First-principles data

AgSbS$_3$ (#148); r²SCAN+rVV10; theoretical E$_g$ (direct): 0.56 eV; theoretical band gap with SOC: 0.49 eV
stibnite Sb2S3 (Pnma); r²SCAN+rVV10; theoretical E$_g$ (direct): 1.59 eV; theoretical band gap with SOC: 1.42 eV; vs lab value: smallest direct gap = 1.72 eV (single crystal, direct, optical absorption), band gap = 1.62 eV
In$_3$CuP$_2$Te$_2$ (#115); r²SCAN+rVV10; theoretical E$_g$ (direct): 0.31 eV; theoretical band gap with SOC: 0.19 eV
Zr3N4 (Pnma); r²SCAN; theoretical E$_g$ (direct): 1.46 eV; vs lab value: Zr3N4 (cubic Th3P4 type, I-43d): band gap = 1.6 eV (direct; spectroscopy combined with theory, soft X-ray spectroscopy)
TiCl$_2$F (#71); r²SCAN+U+rVV10; theoretical E$_g$ (direct): 1.89 eV
Mg3WN4 (Pmn21); r²SCAN; theoretical E$_g$ (direct): 4.19 eV; theoretical band gap with SOC: 4.06 eV
MgCdTe2 (Pmn21); r²SCAN+rVV10; theoretical E$_g$ (direct): 2.01 eV; theoretical band gap with SOC: 1.79 eV
Ti$_x$Zr$_{1-x}$S$_2$ (x = 0.359) (#164), random substitutional alloy; HSE; theoretical E$_g$ (direct): 1.78 eV; theoretical bowing parameter b of the energy gap: 0.33 eV
SnGe$_3$Te$_4$ (#160); r²SCAN+rVV10; theoretical E$_g$ (direct): 0.10 eV; theoretical band gap with SOC: 0.09 eV
Zn$_2$BaSi$_2$O$_7$ (#63); r²SCAN; theoretical E$_g$ (direct): 4.16 eV
cooperite (platinum monosulfide); r²SCAN; theoretical E$_g$ (direct): 0.79 eV; theoretical band gap with SOC: 0.70 eV; vs lab value: band gap = 0.64 eV (tetragonal, B17, polycrystal, thermal gap, p-type)
Y$_2$SiO$_5$ (yttrium monosilicate) (#14); r²SCAN; theoretical E$_g$ (direct): 5.57 eV; vs lab value: Y2SiO5 (C2/c): optical gap = 6.69 eV (8 K)
Ba$_3$IrC$_3$N$_3$ (#176); r²SCAN; theoretical E$_g$ (direct): 1.28 eV; theoretical band gap with SOC: 0.69 eV
C5H4AgN2O6Re (P2_1/c); r²SCAN+rVV10; theoretical E$_g$ (direct): 1.59 eV; theoretical band gap with SOC: 1.57 eV
RuBaO$_4$ (#14); r²SCAN; theoretical E$_g$ (direct): 1.19 eV
C8H6CdClN3O3S (P2_1); r²SCAN+rVV10; theoretical E$_g$ (direct): 4.33 eV
CaV4O9 (P4/n); r²SCAN+U; theoretical E$_g$ (direct): 2.33 eV
Ti$_3$ZrBa$_4$O$_{12}$ (#166); r²SCAN; theoretical E$_g$ (direct): 2.55 eV
PaTl$_2$NaBr$_8$ (#10); r²SCAN+rVV10; theoretical E$_g$ (direct): 1.02 eV; theoretical band gap with SOC: 0.89 eV
12R-lead diiodide (#166); r²SCAN+rVV10; theoretical E$_g$ (direct): 2.59 eV; theoretical band gap with SOC: 1.74 eV; vs lab value: PbI2 (P-3m1): band gap = 2.32 eV (298 K, direct), band gap = 2.6 eV (300 K)
Ru$_2$SrO$_6$ (#193); r²SCAN; theoretical E$_g$ (direct): 1.14 eV; vs lab value: Ru2SrO6 (P-31m): band gap = 0.4 eV (single crystal, 10 K, Ru L3 RIXS)
PdSeO$_4$ (palladium selenate) (#15); r²SCAN; theoretical E$_g$ (direct): 1.79 eV
C$_{19}$H$_{13}$BrO$_3$S (#2); r²SCAN+rVV10; theoretical E$_g$ (direct): 2.87 eV
Pt0.75Pd0.25S (P42/m), random alloy; HSE; theoretical E$_g$ (direct): 1.23 eV; theoretical bowing parameter b of the energy gap: 0.62 eV